DFT results

rSCAN predicts that B2NP [P-4m2] has a calculated VBM–CBM gap of 0.70 eV. optB88-vdW gives Pt2 W1 [Immm] a calculated VBM–CBM gap of 0.00 eV. GW (G₀W₀@PBE) predicts that N2 Si1 Zn1 [P3m1] has a calculated VBM–CBM gap of 1.99 eV. r2SCAN meta-GGA predicts that In1 N2 Sc1 [R-3m] (ε_biax = +1.2% in the (10-10) plane) has a calculated VBM–CBM gap of 2.21 eV. When PtS (tetragonal, B17, P42/mmc) is measured, the band gap is 0.64 eV (polycrystal, thermal gap, p-type). HSE06@PBE predicts that cooperite (PtS) (ε_biax = -3% in the (001) plane) has a calculated VBM–CBM gap of 1.33 eV. Experiment gives La (Fm-3m) a band gap of 0 eV (a metal, no gap). WC gives beta-La a calculated VBM–CBM gap of 0.00 eV. HSE06@PBE gives H1 K1 [Fm-3m] a calculated VBM–CBM gap of 4.51 eV. DFT (PBEsol) gives SrGaSnH [P3m1] a calculated VBM–CBM gap of 0.44 eV. GW (G₀W₀@PBEsol) gives C1 Ca1 N2 [R-3m] a calculated VBM–CBM gap of 5.46 eV. Experiment gives unstrained AlAs (F-43m) a band gap of 2.17 eV (300 K). PBE0 gives zincblende AlAs [F-43m] (ε = +1% along [001], all other strain components zero) a calculated VBM–CBM gap of 2.78 eV. WC predicts that Pd2 V1 [Immm] has a calculated VBM–CBM gap of 0.00 eV. When BaS (Fm-3m) is measured, the band gap is 3.81 eV (NaCl structure, 2 K, indirect, X-Gamma). HSE06 hybrid DFT predicts that NaCl-type BaS has a calculated VBM–CBM gap of 3.11 eV.